| Compound | Symmetry | System | Functional | Result | measured |
|---|---|---|---|---|---|
| cubic Mg₄Hg₃Pb | Im3̄m, No. 229 | element: Hg | PET-OMAD, harmonic (on a structure that the potential relaxed and DFT didn't) | lowest optical phonon at Γ (negative if imaginary) by a learned potential 20 cm⁻¹; highest phonon at Γ without the LO shift by a learned potential 219 cm⁻¹; lowest phonon among the waves that double the cell (negative if imaginary) by a learned potential 17 cm⁻¹; most imaginary phonon (negative, or 0 if there is none) by a learned potential 0 cm⁻¹; top of the phonon spectrum by a learned potential 222 cm⁻¹; mean phonon frequency by a learned potential 103 cm⁻¹ | - |
| orthorhombic CaPtGe | Pnma, No. 62 | element: Ge | a learned potential, harmonic, on a structure that the potential relaxed and DFT didn't | lowest optical phonon at Γ (negative if imaginary) by a learned potential 61 cm⁻¹; highest phonon at Γ without the LO shift by a learned potential 245 cm⁻¹; lowest phonon among the waves that double the cell (negative if imaginary) by a learned potential 43 cm⁻¹; most imaginary phonon (negative, or 0 if there is none) by a learned potential 0 cm⁻¹; top of the phonon spectrum by a learned potential 249 cm⁻¹; mean phonon frequency by a learned potential 148 cm⁻¹ | - |
| cubic KAsF₆ | Pn3̄, No. 201 | - | a learned potential, harmonic, on a structure that the potential relaxed and DFT didn't | lowest optical phonon at Γ (negative if imaginary) by a learned potential 5 cm⁻¹; highest phonon at Γ without the LO shift by a learned potential 742 cm⁻¹; lowest phonon among the waves that double the cell (negative if imaginary) by a learned potential -29 cm⁻¹; most imaginary phonon (negative, or 0 if there is none) by a learned potential -29 cm⁻¹; top of the phonon spectrum by a learned potential 760 cm⁻¹ | KAsF6 (R-3): highest zone-centre phonon = 703 cm⁻¹ (powder, infrared absorption) |
| cubic GdMgOsH₆ | F4̄3m, No. 216 | element: H | a learned potential, harmonic, on a structure that the potential relaxed and DFT didn't | lowest optical phonon at Γ (negative if imaginary) by a learned potential 129 cm⁻¹; highest phonon at Γ without the LO shift by a learned potential 1860 cm⁻¹; lowest phonon among the waves that double the cell (negative if imaginary) by a learned potential 65 cm⁻¹; most imaginary phonon (negative, or 0 if there is none) by a learned potential 0 cm⁻¹; top of the phonon spectrum by a learned potential 1860 cm⁻¹; mean phonon frequency by a learned potential 744 cm⁻¹ | - |
| monoclinic NaLiN₂O₆ | P2/c, No. 13 | element: Li | a learned potential, harmonic, on a structure that the potential relaxed and DFT didn't | lowest optical phonon at Γ (negative if imaginary) by a learned potential -40 cm⁻¹; highest phonon at Γ without the LO shift by a learned potential 1490 cm⁻¹; lowest phonon among the waves that double the cell (negative if imaginary) by a learned potential -37 cm⁻¹; most imaginary phonon (negative, or 0 if there is none) by a learned potential -40 cm⁻¹; top of the phonon spectrum by a learned potential 1540 cm⁻¹ | - |
| GdScIr2H4 | Amm2 | element: H | a learned potential, harmonic, on a structure that the potential relaxed and DFT didn't | lowest optical phonon at Γ (negative if imaginary) by a learned potential 106 cm⁻¹; highest phonon at Γ without the LO shift by a learned potential 1880 cm⁻¹; lowest phonon among the waves that double the cell (negative if imaginary) by a learned potential 39 cm⁻¹; most imaginary phonon (negative, or 0 if there is none) by a learned potential 0 cm⁻¹; top of the phonon spectrum by a learned potential 1883 cm⁻¹; mean phonon frequency by a learned potential 681 cm⁻¹ | - |
| rhombohedral Na₂BiCuBr₆ | R3, No. 146 | - | PET-MAD, harmonic (on a structure that the potential relaxed and DFT didn't) | lowest optical phonon at Γ (negative if imaginary) by a learned potential 38 cm⁻¹; highest phonon at Γ without the LO shift by a learned potential 194 cm⁻¹; lowest phonon among the waves that double the cell (negative if imaginary) by a learned potential 21 cm⁻¹; most imaginary phonon (negative, or 0 if there is none) by a learned potential 0 cm⁻¹; top of the phonon spectrum by a learned potential 199 cm⁻¹; mean phonon frequency by a learned potential 101 cm⁻¹ | - |
| tetragonal Cs₂PtO | P4/mmm, No. 123 | - | PET-MAD, harmonic (on a structure that the potential relaxed and DFT didn't) | lowest optical phonon at Γ (negative if imaginary) by a learned potential 25 cm⁻¹; highest phonon at Γ without the LO shift by a learned potential 707 cm⁻¹; lowest phonon among the waves that double the cell (negative if imaginary) by a learned potential 13 cm⁻¹; most imaginary phonon (negative, or 0 if there is none) by a learned potential 0 cm⁻¹; top of the phonon spectrum by a learned potential 733 cm⁻¹; mean phonon frequency by a learned potential 130 cm⁻¹ | - |
| tetragonal CaBeAl₃ | I4mm, No. 107 | - | a learned potential, harmonic, on a structure that the potential relaxed and DFT didn't | lowest optical phonon at Γ (negative if imaginary) by a learned potential 183 cm⁻¹; highest phonon at Γ without the LO shift by a learned potential 526 cm⁻¹; lowest phonon among the waves that double the cell (negative if imaginary) by a learned potential 122 cm⁻¹; most imaginary phonon (negative, or 0 if there is none) by a learned potential 0 cm⁻¹; top of the phonon spectrum by a learned potential 526 cm⁻¹; mean phonon frequency by a learned potential 265 cm⁻¹ | - |
| Ba2PdCd | Amm2 | - | PET-MAD, harmonic (on a structure that the potential relaxed and DFT didn't) | lowest optical phonon at Γ (negative if imaginary) by a learned potential 53 cm⁻¹; highest phonon at Γ without the LO shift by a learned potential 127 cm⁻¹; lowest phonon among the waves that double the cell (negative if imaginary) by a learned potential 24 cm⁻¹; most imaginary phonon (negative, or 0 if there is none) by a learned potential 0 cm⁻¹; top of the phonon spectrum by a learned potential 127 cm⁻¹; mean phonon frequency by a learned potential 73 cm⁻¹ | - |
| monoclinic CsTa(PO₄)₂ | P2₁/m, No. 11 | - | a learned potential, harmonic, on a structure that the potential relaxed and DFT didn't | lowest optical phonon at Γ (negative if imaginary) by a learned potential 31 cm⁻¹; highest phonon at Γ without the LO shift by a learned potential 1283 cm⁻¹; lowest phonon among the waves that double the cell (negative if imaginary) by a learned potential 13 cm⁻¹; most imaginary phonon (negative, or 0 if there is none) by a learned potential 0 cm⁻¹; top of the phonon spectrum by a learned potential 1314 cm⁻¹; mean phonon frequency by a learned potential 473 cm⁻¹ | - |
| hexagonal NaCuTe | P6₃/mmc, No. 194 | element: Na | PET-MAD, harmonic (on a structure that the potential relaxed and DFT didn't) | lowest optical phonon at Γ (negative if imaginary) by a learned potential 38 cm⁻¹; highest phonon at Γ without the LO shift by a learned potential 189 cm⁻¹; lowest phonon among the waves that double the cell (negative if imaginary) by a learned potential 26 cm⁻¹; most imaginary phonon (negative, or 0 if there is none) by a learned potential 0 cm⁻¹; top of the phonon spectrum by a learned potential 201 cm⁻¹; mean phonon frequency by a learned potential 115 cm⁻¹ | - |
| cubic ThCoH₄ | F4̄3m, No. 216 | element: H | PET-OMat, harmonic (on a structure that the potential relaxed and DFT didn't) | lowest optical phonon at Γ (negative if imaginary) by a learned potential 119 cm⁻¹; highest phonon at Γ without the LO shift by a learned potential 1936 cm⁻¹; lowest phonon among the waves that double the cell (negative if imaginary) by a learned potential -15 cm⁻¹; most imaginary phonon (negative, or 0 if there is none) by a learned potential -35 cm⁻¹; top of the phonon spectrum by a learned potential 1936 cm⁻¹ | - |
| rhombohedral CaZnB₂ | R3m, No. 160 | - | PET-MAD, harmonic (on a structure that the potential relaxed and DFT didn't) | lowest optical phonon at Γ (negative if imaginary) by a learned potential 127 cm⁻¹; highest phonon at Γ without the LO shift by a learned potential 630 cm⁻¹; lowest phonon among the waves that double the cell (negative if imaginary) by a learned potential 32 cm⁻¹; top of the phonon spectrum by a learned potential 693 cm⁻¹ | - |
| tetragonal BeZr₂Te₂ | I4/mmm, No. 139 | - | PET-MAD, harmonic (on a structure that the potential relaxed and DFT didn't) | lowest optical phonon at Γ (negative if imaginary) by a learned potential 23 cm⁻¹; highest phonon at Γ without the LO shift by a learned potential 311 cm⁻¹; lowest phonon among the waves that double the cell (negative if imaginary) by a learned potential 8 cm⁻¹; most imaginary phonon (negative, or 0 if there is none) by a learned potential 0 cm⁻¹; top of the phonon spectrum by a learned potential 326 cm⁻¹; mean phonon frequency by a learned potential 160 cm⁻¹ | - |
| TaNiH | Cmc21 | element: H | a learned potential, harmonic, on a structure that the potential relaxed and DFT didn't | lowest optical phonon at Γ (negative if imaginary) by a learned potential 103 cm⁻¹; highest phonon at Γ without the LO shift by a learned potential 1648 cm⁻¹; lowest phonon among the waves that double the cell (negative if imaginary) by a learned potential 17 cm⁻¹; most imaginary phonon (negative, or 0 if there is none) by a learned potential -29 cm⁻¹; top of the phonon spectrum by a learned potential 1666 cm⁻¹ | - |
| ZrOsH2 | P4/mmm | element: H | PET-MAD, harmonic (on a structure that the potential relaxed and DFT didn't) | lowest optical phonon at Γ (negative if imaginary) by a learned potential 116 cm⁻¹; highest phonon at Γ without the LO shift by a learned potential 1102 cm⁻¹; lowest phonon among the waves that double the cell (negative if imaginary) by a learned potential 56 cm⁻¹; most imaginary phonon (negative, or 0 if there is none) by a learned potential 0 cm⁻¹; top of the phonon spectrum by a learned potential 1338 cm⁻¹; mean phonon frequency by a learned potential 458 cm⁻¹ | - |
| rhombohedral NiH | R3̄m, No. 166 | element: H | PET-OMat, harmonic (on a structure that the potential relaxed and DFT didn't) | lowest optical phonon at Γ (negative if imaginary) by a learned potential 56 cm⁻¹; highest phonon at Γ without the LO shift by a learned potential 1648 cm⁻¹; lowest phonon among the waves that double the cell (negative if imaginary) by a learned potential 28 cm⁻¹; most imaginary phonon (negative, or 0 if there is none) by a learned potential 0 cm⁻¹; top of the phonon spectrum by a learned potential 1648 cm⁻¹; mean phonon frequency by a learned potential 664 cm⁻¹ | - |
| hexagonal CaAu₂Hg₃ | P6/mmm, No. 191 | element: Ca | PET-MAD, harmonic (on a structure that the potential relaxed and DFT didn't) | lowest optical phonon at Γ (negative if imaginary) by a learned potential -50 cm⁻¹; highest phonon at Γ without the LO shift by a learned potential 161 cm⁻¹; lowest phonon among the waves that double the cell (negative if imaginary) by a learned potential -50 cm⁻¹; most imaginary phonon (negative, or 0 if there is none) by a learned potential -50 cm⁻¹; top of the phonon spectrum by a learned potential 172 cm⁻¹ | - |
| Pb7GeS8 | P213 | - | a learned potential, harmonic, on a structure that the potential relaxed and DFT didn't | lowest optical phonon at Γ (negative if imaginary) by a learned potential 25 cm⁻¹; highest phonon at Γ without the LO shift by a learned potential 290 cm⁻¹; lowest phonon among the waves that double the cell (negative if imaginary) by a learned potential 18 cm⁻¹; most imaginary phonon (negative, or 0 if there is none) by a learned potential 0 cm⁻¹; top of the phonon spectrum by a learned potential 291 cm⁻¹; mean phonon frequency by a learned potential 136 cm⁻¹ | - |
| tetragonal PdPtAuH | I4mm, No. 107 | element: H | a learned potential, harmonic, on a structure that the potential relaxed and DFT didn't | lowest optical phonon at Γ (negative if imaginary) by a learned potential 86 cm⁻¹; highest phonon at Γ without the LO shift by a learned potential 1162 cm⁻¹; lowest phonon among the waves that double the cell (negative if imaginary) by a learned potential 41 cm⁻¹; most imaginary phonon (negative, or 0 if there is none) by a learned potential 0 cm⁻¹; top of the phonon spectrum by a learned potential 1184 cm⁻¹; mean phonon frequency by a learned potential 251 cm⁻¹ | - |
| tetragonal ZrTi₂O₆ | P4₂/mnm, No. 136 | - | a learned potential, harmonic, on a structure that the potential relaxed and DFT didn't | lowest optical phonon at Γ (negative if imaginary) by a learned potential -70 cm⁻¹; highest phonon at Γ without the LO shift by a learned potential 820 cm⁻¹; lowest phonon among the waves that double the cell (negative if imaginary) by a learned potential -83 cm⁻¹; most imaginary phonon (negative, or 0 if there is none) by a learned potential -83 cm⁻¹; top of the phonon spectrum by a learned potential 865 cm⁻¹ | - |
| monoclinic SICl | C2/c, No. 15 | - | a learned potential, harmonic, on a structure that the potential relaxed and DFT didn't | lowest optical phonon at Γ (negative if imaginary) by a learned potential -14 cm⁻¹; highest phonon at Γ without the LO shift by a learned potential 536 cm⁻¹; lowest phonon among the waves that double the cell (negative if imaginary) by a learned potential -13 cm⁻¹; most imaginary phonon (negative, or 0 if there is none) by a learned potential -14 cm⁻¹; top of the phonon spectrum by a learned potential 538 cm⁻¹ | - |
| cubic Rh₃Sn | Pm3̄m, No. 221 | - | PET-MAD, harmonic, on a structure that the potential relaxed and DFT didn't | lowest optical phonon at Γ (negative if imaginary) by a learned potential 134 cm⁻¹; highest phonon at Γ without the LO shift by a learned potential 226 cm⁻¹; lowest phonon among the waves that double the cell (negative if imaginary) by a learned potential 67 cm⁻¹; most imaginary phonon (negative, or 0 if there is none) by a learned potential 0 cm⁻¹; top of the phonon spectrum by a learned potential 244 cm⁻¹; mean phonon frequency by a learned potential 145 cm⁻¹ | - |